{"compound": "ordered ZnS₀.₅Te₀.₅", "space_group": "No. 160", "system": "+1.6% (0001) biaxial strain, out-of-plane dimension fixed", "method": "Stillinger-Weber (force field)", "strain energy [meV/atom]": 9.272, "direction-averaged in-plane stress σ_ip (positive for tension) [GPa]": 3.577}
{"compound": "Ba₂ZrSnO₆", "space_group": "No. 123", "method": "r2SCAN0", "calculated min. direct gap [eV]": 6.118, "lab value": "BaZr0.5Sn0.5O3 (alloy, Pm-3m): band gap = 4.2 eV (UV-vis diffuse reflectance at room temperature)"}
{"compound": "BaAuInAs₂", "space_group": "No. 156", "system": "-3% [0001] uniaxial strain", "method": "rev-vdW-DF2", "volume per atom [Å³ per atom]": 27.5}
{"compound": "CuPt-ordered GaAlAs2", "space_group": "R3m", "system": "-0.75% uniaxial strain along [0001]", "method": "LDA", "a [angstrom]": 3.991, "cell length c [angstrom]": 19.37, "density ρ [g cm⁻³]": 4.597, "mean distance to the closest neighbouring atom [angstrom]": 2.432, "shortest Ga–neighbor distance in the first coordination shell [angstrom]": 2.433, "longest center-to-vertex distance in the Ga coordination polyhedron [angstrom]": 2.442}
{"compound": "SnSSe", "system": "freestanding sheet, in-plane ε_xx = ε_yy = -0.8%", "method": "PET-MAD-S 1.6 (machine-learned potential)", "remark": "without LO-TO splitting", "highest-frequency Γ mode without LO–TO splitting [cm⁻¹]": 338}
{"compound": "Pb2HfTiO6", "space_group": "Fm-3m", "system": "+2.25% biaxial strain in the (001) plane", "method": "PBEsol", "density ρ [g cm⁻³]": 9.194, "mean distance to the closest neighbouring atom [angstrom]": 2.151, "shortest Pb–neighbor distance in the first coordination shell [angstrom]": 2.849, "longest center-to-vertex distance in the Pb coordination polyhedron [angstrom]": 2.901, "lattice strain Δd/d_0 of the (001) planes [%]": -1.389}
{"compound": "MoSeTe", "space_group": "No. 186", "system": "+1% (0001) biaxial strain, out-of-plane dimension fixed", "method": "PBE+D2", "calculated min. direct gap [eV]": 1.148}
{"compound": "ordered Hf₀.₆Zr₀.₄N", "space_group": "No. 166", "system": "+1.5% [010] uniaxial strain", "method": "PBE", "mean lateral strain ε_lat [%]": -0.400}
{"compound": "NbReS₂Te₂", "space_group": "No. 31", "method": "r2SCAN+D3(BJ)", "enthalpy of formation [eV per atom]": -0.58}
{"compound": "Pt3Zn3SiSn", "space_group": "Amm2", "method": "PBE", "density of states within about 0.2 eV of the Fermi energy [states/eV per atom]": 0.364}
{"compound": "Mg₂CdZn₃O₆", "space_group": "No. 8", "method": "PBEsol", "volume per atom [Å³ per atom]": 12.5}
{"compound": "Ga₃As₂Sb", "space_group": "No. 119", "method": "LDA", "remark": "doubtful: so small a gap may close between the k-points", "calculated bandgap energy [eV]": 0.06}
{"compound": "Li₂MgZrO₄", "space_group": "No. 119", "system": "+1.6% [001] uniaxial strain", "method": "PET-MAD-S 1.6 (machine-learned potential)", "softest optical mode frequency at q = 0 (negative if unstable) [cm⁻¹]": -110.3}
{"compound": "ordered InSb₀.₅P₀.₅", "space_group": "No. 115", "method": "SevenNet-l3i5 (machine-learned potential)", "elastic stiffness coefficient c44 [GPa]": 24.12, "Poisson's ratio (Voigt–Reuss–Hill average)": 0.302, "theoretical Vickers hardness (H_v, empirical model) [GPa]": 3.056, "aggregate compressional wave velocity V_P [km/s]": 3.754, "transverse elastic wave velocity in the polycrystal [km/s]": 2.000, "Debye temperature Θ_D from the average sound velocity [K]": 210.9}
{"compound": "MoMn", "space_group": "No. 65", "method": "LDA", "density of states within about 0.2 eV of the Fermi energy [states/eV per atom]": 1.138, "mean carrier speed at the Fermi energy [10⁵ m/s]": 4.039, "spin polarisation of the electronic states near the Fermi level [%]": 37.94, "maximum spin magnetic moment on a single atom [Bohr magnetons]": 1.198}
{"compound": "TiVSi", "space_group": "R3m", "method": "LDA", "remark": "doubtful: it includes the strain energy of another functional's geometry", "enthalpy of formation [eV per atom]": -0.10}